Simulation summary

Formula	Space group	System	Method	Remark	Result	experiment
Ni2B	C2/m	-	LDA	doubtful: it includes the strain energy of another functional's geometry	formation energy -0.32 eV/atom	Ni2B (tetragonal, I4/mcm): formation enthalpy -63.8 kJ/mol, or -0.22 eV/atom (298 K)
MoGe2C3	P3m1	-	WC	-	volume 12.3 Å³/atom	-
NaLi2P	R3m	-	LDA	-	formation energy -0.56 eV/atom	-
Na2Li2SnO4	C2/m	ε_[100] = -1.5%, uniaxial	HSE06	-	calculated smallest direct gap 3.909 eV	-
WCo3In2	P4/mmm	-	PBEsol	-	density of states within about 0.2 eV of the Fermi level 0.893 states/eV per atom; shear modulus (Hill average) 76.89 GPa; Young's modulus (Hill average) 202.2 GPa; elastic constant C11 276.6 GPa; elastic constant C12 123.1 GPa; elastic constant C13 151.1 GPa	-
CdGa2O4	P-42m	(001)-plane biaxial strain: +2.4%, cell clamped out of plane	r²SCAN0	-	calculated smallest direct gap 3.992 eV	unstrained CdGa2O4 (Fd-3m): band gap 3.5 eV (powder, diffuse reflectance)
AuBiS2	R-3m	-	PET-OMAD-S (machine-learned potential)	-	shear modulus (Hill average) 7.08 GPa; Young's modulus (Hill average) 20.27 GPa; elastic constant C11 49.31 GPa; elastic constant C12 33.57 GPa; elastic constant C13 55.06 GPa; elastic constant C33 154.5 GPa	-
BaIrSiO6	P312	ε_[11-20] = -1%, uniaxial	r2SCAN	-	density of states within about 0.2 eV of the Fermi level 0.196 states/eV per atom; spin polarisation near the Fermi level 64.89 %; largest spin moment on one atom 1.265 μB; energy relative to the unstrained cell 0.681 meV/atom; uniaxial stress, positive in tension -1.580 GPa	-
HfV2B6	P6/mmm	-	MS2	-	volume 8.5 Å³/atom	-
Na2AuCl	Fm-3m	-	HSE06	-	calculated smallest direct gap 2.139 eV	-
Sc2AuIn	P4/mmm	-	r2SCAN	doubtful	mean Fermi velocity 3.828 10⁵ m/s	-
TaNb3C4	Pm-3m	-	SevenNet-0 (machine-learned potential)	-	formation energy -0.56 eV/atom	-